Calculated properties

crystal & space group & case & lab value & method & remark & result \\
\hline
BiSI & C2/m & - & BiSI (Pnma): smallest direct gap = 1.63 eV (room-temperature photoluminescence peak) & RS-DDH & - & calculated smallest direct gap 2.284 eV \\
tetragonal Hf1 O8 Si2 Ti1 & I$\bar{4}$m2 & - & - & DFT (PBEsol) & - & volume 10 Å³/atom \\
rhombohedral ordered MgS$_{0.5}$Se$_{0.5}$ & R$\bar{3}$m & at a pressure of 5 GPa & - & HSE06 hybrid DFT & - & calculated smallest direct gap 3.900 eV \\
orthorhombic zirconium titanium ruthenium nitride (ZrTiRu$_2$N$_4$) & Pmmm & - & - & DFT (PBEsol) & - & bulk modulus 301 GPa \\
Sr4AsP11 & P1 & - & - & DFT (PBEsol) & - & hole mass (harmonic mean over directions) 0.667 m_e; shear modulus (Hill average) 19.31 GPa; Young's modulus (Hill average) 50.05 GPa; Poisson's ratio (Hill average) 0.296; longitudinal speed of sound in a polycrystal 4.361 km/s \\
tetragonal barium zinc arsenide (BaZn$_2$As$_2$) & P4/mmm & - & - & HSE06 hybrid DFT & without LO-TO splitting & highest zone-center phonon frequency 162 cm-1 \\
rhombohedral Al4 As4 S1 Zn1 & R3m & +2.4% biaxial strain parallel to (0001), zero out-of-plane strain & - & HSE06 hybrid DFT & - & calculated band gap 2.2 eV \\
Y2Sc & Cmcm & - & - & rev-vdW-DF2 & - & volume 29 Å³/atom \\
rhombohedral Y-Zn-Pd compound Y$_2$ZnPd$_3$ & R$\bar{3}$m & - & - & HSE06 hybrid DFT & - & density of states within about 0.2 eV of the Fermi level 0.416 states/eV per atom; shear modulus (Hill average) 38.31 GPa; Young's modulus (Hill average) 102.7 GPa; elastic constant C11 175.3 GPa; elastic constant C12 61.40 GPa; elastic constant C13 72.84 GPa \\
Ga2BNP2 & Cm & - & - & PET-MAD-S 1.6 (machine-learned potential) & - & volume 14 Å³/atom \\
AuCu5Ga2 & I4/mmm & - & - & PBEsol+D3(BJ) & - & volume 12 Å³/atom \\
monoclinic Ta-Ir compound TaIr$_2$ & P2/m & - & - & r²SCAN+rVV10 & - & volume 15 Å³/atom \\
BaCa2S3 & P-3m1 & - & - & PET-OMat-S (machine-learned potential) & without LO-TO splitting & highest zone-center phonon frequency 290 cm-1 \\
YSH & P-6m2 & +1.6% biaxial strain in the (11-20) plane & - & DFT (PBEsol) & - & energy relative to the unstrained cell 4.945 meV/atom; mean in-plane stress, positive in tension 3.421 GPa \\
tetragonal Ga2 Ge1 Se1 & I$\bar{4}$2d & - & - & optB88-vdW & doubtful: it includes the strain energy of another functional's geometry & formation energy -0.3 eV/atom \\
orthorhombic Mg2 S1 Te3 Zn2 & Pmm2 & - & - & DFT-LDA & - & hole mass (harmonic mean over directions) 0.483 m_e \\
trigonal silver hafnium arsenide (Ag$_2$HfAs$_2$) & P$\bar{3}$m1 & - & - & PET-OMat-S (machine-learned potential) & without LO-TO splitting & highest zone-center phonon frequency 180 cm-1 \\
tetragonal V-Cu compound V$_3$Cu$_2$ & I4/mmm & - & - & r2SCAN meta-GGA & - & lattice constant a 3.011 Å; lattice constant c 13.84 Å; density 7.411 g/cm³; mean distance to the nearest neighbour 2.517 Å; shortest distance from V to its first shell of neighbours 2.541 Å; longest distance from V to its first shell of neighbours 3.011 Å \\
trigonal tantalum titanium tungsten carbide (Ta$_3$TiW$_2$C$_3$) & P3m1 & - & - & optB86b-vdW & - & volume 13 Å³/atom \\
Pt & Fm-3m & +1% biaxial strain in the (110) plane, other dimensions held & unstrained Pt (Fm-3m): plasma energy = 6.6 eV (300 K, infrared Drude fit) & r²SCAN+SOC & - & density of states within about 0.2 eV of the Fermi level 1.621 states/eV per atom; mean Fermi velocity 4.005 10⁵ m/s; Drude plasma energy (mean over directions) 7.384 eV; resistivity times mean free path, ρλ (mean over directions) 4.470 10⁻¹⁶ Ω m²; energy relative to the unstrained cell 5.272 meV/atom; mean in-plane stress, positive in tension 5.392 GPa \\
tetragonal cadmium mercury zinc selenide (CdHg$_2$Zn$_2$Se$_5$) & I$\bar{4}$m2 & (001) biaxial strain, ε = +2% & - & Stillinger-Weber (force field) & - & volume 26 Å³/atom \\
rhombohedral silver indium tin antimonide (Ag$_2$InSnSb$_2$) & R3m & -2.25% [0001] uniaxial strain, lateral dimensions fixed & - & DFT (PBEsol) & - & density of states within about 0.2 eV of the Fermi level 0.394 states/eV per atom; energy relative to the unstrained cell 2.511 meV/atom; uniaxial stress, positive in tension -1.536 GPa \\
WC-type TaAs & - & - & - & DFT (PBEsol) & - & elastic constant C33 379.5 GPa; elastic constant C44 195.9 GPa; Poisson's ratio (Hill average) 0.248; longitudinal speed of sound in a polycrystal 5.238 km/s; transverse speed of sound in a polycrystal 3.033 km/s; elastic Debye temperature 389.3 K \\
YPdAs & F-43m & - & - & DFT-LDA & - & mean electron effective mass 0.09 m_e \\
monoclinic iridium nitride (IrN$_2$) & P2$_1$/c & +2.4% biaxial strain parallel to (010), zero out-of-plane strain & - & HSE06 hybrid DFT & without LO-TO splitting & highest zone-center phonon frequency 900 cm-1 \\
Rb2SCl6 & Fm-3m & - & - & DFT-LDA & - & volume 24 Å³/atom \\
tetragonal As1 Ca1 P1 Pd2 & I4mm & - & - & HSE06 hybrid DFT & - & calculated band gap 0.0 eV \\
monoclinic ordered Hf$_{0.25}$Ti$_{0.75}$O$_2$ & P2/m & - & - & r2SCAN meta-GGA & - & calculated band gap 2.4 eV \\
tetragonal Ir-Au-Zn compound Ir$_2$AuZn$_3$ & P4/mmm & - & - & r2SCAN meta-GGA & - & volume 14 Å³/atom \\
tetragonal Ca-Au-Ga-Al compound CaAuGaAl$_2$ & I4mm & - & - & HSE06 hybrid DFT & - & calculated band gap 0.0 eV \\
Ni5PtB6 & Cm & - & - & DFT-LDA & - & density of states within about 0.4 eV of the Fermi level 0.315 states/eV per atom \\
orthorhombic indium aluminum nitride (InAl$_2$N$_3$) & Imm2 & (001) biaxial strain, ε = +3.6% & - & DFT (PBEsol) & - & energy relative to the unstrained cell 19.41 meV/atom; mean in-plane stress, positive in tension 6.989 GPa \\